Simulation summary

La3ThN4 in Pm-3m was studied in DFT (r2SCAN), where its bulk modulus B equals 147 GPa.

Within hybrid DFT (HSE06), bismuth scandium oxide in C2/c, No. 15 is found to have a calculated bandgap of 3.89 eV.

a S3Sc2Tl(0001) slab in P-3m1, No. 164 was studied in r2SCAN+rVV10, where its surface energy σ equals 0.35 J/m^2.

Within DFT (r2SCAN), a neutral Se vacancy in KPdSe in P21/c (Se-rich) is found to have an energy of formation of 3.33 eV.

KIn6As5Te2 in P-4m2 was studied in hybrid DFT (HSE06), where its calculated direct gap Eg^dir equals 0.58 eV and its calculated Eg^SOC equals 0.48 eV.

Within DFT (r2SCAN), Pt3Al2Si4 in P-3m1 is found to have a V/N of 16.2 Å3/atom.

NbO-type molybdenum mononitride was studied in DFT (PBEsol), where its V/N equals 11.3 Å3/atom. Experimentally, MoN (P63mc) has a volume of 10.01 Å³/atom (diffraction).

The (101) surface of SrLaZnTaO6 in P21 was studied in DFT (r2SCAN), where its surface energy σ equals 1.19 J/m^2.

Within hybrid DFT (HSE06), BaBi4Li2O12 in R-3, No. 148 is found to have a calculated direct gap Eg^dir of 2.90 eV and a calculated Eg^SOC of 2.84 eV.

Within DFT (r2SCAN), a NaNb2O4(100) slab in Pnnm, No. 58 is found to have an electron work function of 1.57 eV.

MnZn5In11AlSn6Sb24 in P1 was studied in r2SCAN+rVV10, where its calculated bandgap equals 0.27 eV.

an Al2SrTe4(110) slab in Fddd, No. 70 was studied in r2SCAN+rVV10, where its surface energy σ equals 0.42 J/m^2.

GeMoO5 in P4/n, No. 85 was studied in r2SCAN+U+rVV10, where its calculated density equals 4.91 g/cm^3 and its decomposition energy (negative if stable) equals 63 meV/atom.

Within DFT (r2SCAN), a CoFe2(01-12) slab in P-3m1, No. 164 is found to have a surface energy σ of 2.67 J/m^2.

Within DFT (r2SCAN), Na5Sb4Te10Y in I41/a, No. 88 is found to have a bulk modulus B of 33 GPa.

Within rev-vdW-DF2, AsCs3GeLi2P2 in P-1, No. 2 is found to have a calculated density of 4.12 g/cm^3 and a decomposition energy (negative if stable) of 2 meV/atom.

Within DFT (r2SCAN), Ca7FeHf6N14 in P-1, No. 2 is found to have a net magnetic moment μ of 0.00 μB per atom.

Within r2SCAN+rVV10, La2MnN3 in Immm is found to have an enthalpy of formation of -1.34 eV atom⁻¹.

Within DFT (r2SCAN), AlAsO4 in P-421m is found to have a calculated density of 5.13 g/cm^3, a decomposition energy (negative if stable) of 21 meV/atom and a cohesive energy of 5.12 eV atom⁻¹. In the lab, AlAsO4 (trigonal, P3121) shows a density of 3.36 g/cm³ (293 K, X-ray density).

Sr8HgSn7O24 in P-1 (no spin) was studied in r2SCANh, where its enthalpy of formation equals -2.28 eV atom⁻¹.

an Al7Ti3(001) slab in P-4m2, No. 115 was studied in DFT (r2SCAN), where its surface energy σ equals 1.67 J/m^2.

a Se16Ti2V9(010) slab in P-1, No. 2 was studied in DFT (PBEsol), where its surface energy σ equals 0.77 J/m^2.

The (1-30) surface of Pb6La2HfSn2Te13 in P-1 was studied in r2SCAN+rVV10, where its surface energy σ equals 0.34 J/m^2.

Li3BiO3 in R-3 was studied in r2SCAN+rVV10, where its enthalpy of formation equals -1.75 eV atom⁻¹.